DFT results

With PBE+U, we obtain for MgNi2Ti2O8 [Cmce] a formation energy of -2.4 eV/atom. With PBEsol, we obtain for NiAs-type nickel bismuthide (+1.6% (11-20) biaxial strain) a volume of 19 Å³/atom. With LDA, we obtain for Zn3SiTe [Pmmm] a calculated band gap of 0.0 eV. With PBEsol, we obtain for RhCo2 [P-3m1] (-1% (0001) biaxial strain) a volume of 11 Å³/atom. With PBE, we obtain for PbSi2N4 [Cc] a calculated band gap of 0.7 eV. Calculations on Bi3SbTe6 [Pm] (+2.4% uniaxial strain along [100]) with GFN1-xTB (tight binding) yield an energy relative to the unstrained cell of 2.268 meV/atom and a uniaxial stress, positive in tension of 1.027 GPa. Calculations on ZrSSe [P3m1] (-1.2% strain applied along the [11-20] axis) with optB88-vdW yield a lowest optical phonon at the zone centre (negative if imaginary) of 109.5 cm⁻¹. With HSE06@PBE, we obtain for ordered Hf0.5Zr0.5O2 [Pc] a calculated smallest direct gap of 5.734 eV. Calculations on Y2Al3BN6 [Cm] with r2SCAN yield an electron effective mass of 0.48 m_e. Calculations on HfPtSe4 [C2/m] (+1% biaxial strain in the (100) plane) with vdW-DF-C09 yield a volume of 23 Å³/atom. Calculations on sinoite (disilicon dinitride oxide) (-1.2% (010) biaxial strain) with PBEsol yield a longest distance from Si to its first shell of neighbours of 1.730 Å and a strain normal to the (010) plane of 0.540 %. Calculations on LaNbO4 (lanthanum niobate) [Pmc21] with HSE06 yield a calculated band gap of 4.2 eV. Measurements on LaNbO4 (C2/c) find an optical gap of 4.35 eV (from a fit that allows for excitons, at an unstated temperature, by diffuse reflectance, on a powder). Calculations on W2MoO9 [Cmmm] (shear strain of +1.5% between the [001] and [010] directions) with PBEsol (remark: doubtful: the gap is so narrow that the bands may be inverted) yield a hole mass (harmonic mean over directions) of 1.843 m_e. With PBE, we obtain for WMo4As3P2 [Cm] a volume of 16 Å³/atom. With HSE06, we obtain for Cs2PbCdBr6 [P4/mmm] a calculated band gap of 1.5 eV. Calculations on ordered InSe0.5S0.5 [Pm] (-2.4% (001) biaxial strain) with PBE+D3(BJ) yield an electron effective mass of 0.13 m_e. With PBEsol, we obtain for Au3Ag2Sn [C2/m] (-1.2% (001) biaxial strain) a longest distance from Au to its first shell of neighbours of 2.998 Å and a strain normal to the (001) plane of 1.049 %. Calculations on AgIn2 [Fm-3m] with LDA yield a volume of 22 Å³/atom. Experiment gives AgIn2 (I4/mcm) a volume of 22.17 Å³/atom (diffraction). With LDA, we obtain for MnTiPSb [P3m1] (at a pressure of 2 GPa) a density of states within about 0.2 eV of the Fermi level of 0.769 states/eV per atom, a mean Fermi velocity of 2.370 10⁵ m/s, a spin polarisation near the Fermi level of -31.57 % and a largest spin moment on one atom of 2.174 μB. With LDA, we obtain for ilmenite sodium antimonate [R-3] (-0.5% (0001) biaxial strain) an electron effective mass of 0.38 m_e. Calculations on Sn2SSe [Imma] with PET-OMat-S (machine-learned potential) yield a formation energy of -0.4 eV/atom. With r2SCAN, we obtain for K3MoBr6 [Fm-3m] a hole mass (harmonic mean over directions) of 2.391 m_e and a largest spin moment on one atom of 2.182 μB. With r2SCAN, we obtain for ZrWC2 [Pmm2] (-1% uniaxial strain along [001]) a calculated band gap of 0.0 eV. With optB88-vdW, we obtain for Ta3Ti2C5 [I4/mmm] a density of states within about 0.2 eV of the Fermi level of 0.315 states/eV per atom.